Calculated properties

LiO3P (C2221) / HSE06 / atomic volume: 12.2 Å³ per atom [lab value: LiO3P (P21/c): volume = 11.91 Å³/atom (diffraction)]
B4O7Sr (Pmn21) / r2SCAN / total magnetic moment per atom: 0.00 μB/atom
CrCuF6 (P21/m) / r2SCAN+U / total magnetic moment per atom: 0.00 μB/atom
B6La (Pm-3m) / r2SCAN / ρ: 4.73 g cm⁻³ / signed distance to the hull of all other phases (positive above): -183 meV/atom / energy of cohesion: 6.50 eV atom⁻¹ / total density of states (TDOS) at EF: 0.11 per eV per atom [lab value: density = 4.7 g/cm³, cohesive energy = 6.249 eV per atom (atomisation enthalpy at 298 K, laser-induced fluorescence)]
SrCm2HfO6 (P21) / r2SCAN / maximum local magnetic moment: 6.38 μ_B / saturation magnetization: 0.00 T / ferromagnetic stabilization energy relative to the lowest competing magnetic order: -17 meV per magnetic atom
CrLiO2 (Cmc21) / r2SCAN+U / total magnetic moment per atom: 0.00 μB/atom
Rb2S3TeZn3 (P21/c) / HSEsol / total magnetic moment per atom: 0.00 μB/atom
MoBrCl3 (Immm) / HSEsol / atomic volume: 26.3 Å³ per atom
LiFe2F6 (P1) / r2SCAN+U (remark: the magnetic order is undecided) / total magnetic moment per atom: 0.22 μB/atom
Cl6K2MnNi (P4/mmm) / r2SCAN+U+rVV10 / atomic volume: 23.4 Å³ per atom
AlNaTe2 (Pna21) / HSE06 / calculated smallest valence-to-conduction band separation at the same k-point: 3.21 eV / ρ: 3.66 g cm⁻³
CaO (Pm-3m) / r2SCAN / total magnetic moment per atom: 0.00 μB/atom